Simulation summary

sodium hexafluorotitanate (No. 70) was studied in r2SCAN meta-GGA, where its magnetization M equals 0.00 μB/atom.
Within r2SCAN+rVV10, calcium silicon nitride (No. 122) is found to have a G of 85 GPa and a Young's modulus E of 216 GPa.
beta-tin tungstate was studied in the Bethe-Salpeter equation (on r2SCAN's bands), where its BSE binding energy of the lowest singlet exciton equals 0.881 eV, its energy offset ΔE of the lowest optically bright exciton from the lowest singlet state equals 15 meV, its energy of the first non-dark singlet exciton relative to the lowest singlet equals 15 meV, its first bright exciton's total oscillator strength equals 0.62 per nm³, its polarization-maximized oscillator strength of the lowest bright excitonic transition equals 0.6 per nm³ and its singlet–triplet energy gap ΔEST equals 258.0 meV.
CuFe3O6 (C2) was studied in r2SCAN meta-GGA, where its theoretical Eg^dir equals 0.38 eV.
Within r2SCAN meta-GGA, LaLuIr4P4 (P4/mmm) is found to have a ρ_calc of 12.09 g/cm³, an atomization energy per atom of 5.98 eV per atom and a density of states at the Fermi energy of 0.45 per eV per atom.
potassium metaantimonate (No. 227) was studied in r2SCAN meta-GGA, where its magnetization M equals 0.00 μB/atom.
Within HSE06 hybrid DFT, AgInW2O8 (P2/c) is found to have a ΔHf of -1.79 eV per atom.
Within r2SCAN meta-GGA, LuFe2CP (Cmcm) is found to have a highest magnetic moment on any atom of 1.21 μ_B, a magnetic polarization J of 0.00 T, an absolute spin polarisation at the Fermi level of 0.0 % and an energy change from FM to the most stable non-FM ordering of -11.8 meV per magnetic atom.
Within r2SCAN meta-GGA, Pt2NiGe (No. 140) is found to have a magnetization M of 0.00 μB/atom.
FeCoPt2 (No. 44) was studied in r2SCAN+rVV10, where its highest magnetic moment on any atom equals 3.33 μ_B, its magnetic polarization J equals 1.26 T, its absolute spin polarisation at the Fermi level equals 49 % and its energy change from FM to the most stable non-FM ordering equals 83 meV per magnetic atom.
Within r2SCAN+U+rVV10, LiTiCl3 (No. 21) is found to have a volume per atom of 20.6 Å³ per atom.
Within r2SCAN meta-GGA, Na2TiGeO5 (No. 129) is found to have a theoretical Eg^dir of 4.00 eV.
NiFeSe4 (No. 14) was studied in r2SCAN meta-GGA, where its magnetization M equals 0.00 μB/atom.
Within r2SCAN+U, HgMnV2O6 (No. 139) is found to have a magnetization M of 0.00 μB/atom.
Co2ReO6 (P42nm) (double counting: following, kelvin: 600) was studied in PBEsol+DMFT at 600 K, paramagnetic, where its paramagnetic DMFT band gap equals 0.6 eV, its maximum persistent local moment μ_loc (one Cartesian component, paramagnetic DMFT) equals 2.7 μ_B and its maximum DMFT instantaneous local moment √⟨m_z²⟩ equals 2.81 μ_B.
LuPt (No. 194) was studied in DFT (PBE), where its volume per atom equals 22.7 Å³ per atom.
Within r2SCAN meta-GGA, MgRu2Sn (Fm-3m) (remark: the magnetic order is undecided) is found to have a highest magnetic moment on any atom of 0.27 μ_B, a magnetic polarization J of 0.10 T, an absolute spin polarisation at the Fermi level of 36 % and an energy change from FM to the most stable non-FM ordering of 3 meV per magnetic atom.
europium(II) tetraborate (No. 5) was studied in r2SCAN meta-GGA, where its volume per atom equals 8.5 Å³ per atom. When EuB4O7 (Pmn21) is measured, the volume is 8.41 Å³/atom (diffraction).
Within DFT (PBE), pyrite-type SiP2 (Pa-3) is found to have a theoretical band gap of 0.00 eV. In experiments on SiP2 (phase not stated), the band gap is 2.0 eV.
Within DFT (PBE), sodium cuprate(III) (No. 12) is found to have a ΔHf of -0.98 eV per atom.
GdPdSb (No. 186) was studied in DFT (PBE), where its volume per atom equals 23.2 Å³ per atom.
PuRu2Si2 (No. 139) was studied in DFT (PBE), where its magnetization M equals 1.04 μB/atom.
MnWI5 (No. 40) was studied in r2SCAN+U, where its magnetization M equals 0.00 μB/atom.
PbMn2OF4 (No. 44) was studied in r2SCAN+U, where its highest magnetic moment on any atom equals 4.26 μ_B, its magnetic polarization J equals 0.00 T and its energy change from FM to the most stable non-FM ordering equals -10 meV per magnetic atom.
Na2B2S5 (No. 15) was studied in DFT (PBE), where its ρ_calc equals 1.60 g/cm³, its energy above the lowest-energy combination of other phases equals -21 meV/atom and its atomization energy per atom equals 4.04 eV per atom.
Within r2SCAN+U, RbMn3O6 (No. 12) is found to have a highest magnetic moment on any atom of 3.37 μ_B, a magnetic polarization J of 0.00 T and an energy change from FM to the most stable non-FM ordering of -9 meV per magnetic atom.
Within r2SCAN meta-GGA, CsNbF3 (No. 221) is found to have a magnetization M of 0.00 μB/atom.
AgFePdF6 (No. 51) was studied in r2SCAN linear response, Monte Carlo, where its antiferromagnetic ordering temperature T_N from linear-response exchange parameters equals 607 K.
Within r2SCAN meta-GGA, Ba3Lu4O9 (No. 155) is found to have a G of 58 GPa and a Young's modulus E of 150 GPa.
potassium dihydrogen arsenate (No. 9) was studied in r2SCAN+rVV10, where its ρ_calc equals 2.95 g/cm³, its energy above the lowest-energy combination of other phases equals -28 meV/atom and its atomization energy per atom equals 4.01 eV per atom. In the lab, KH2AsO4 (I-42d) shows a density of 2.867 g/cm³ (single crystal, 293 K).
Ba2Au3P2I (No. 166) was studied in DFT (PBE), where its magnetization M equals 0.00 μB/atom.
Ta4V2Ni3Si3 (Amm2) was studied in r2SCAN meta-GGA, where its ΔHf equals -0.52 eV per atom.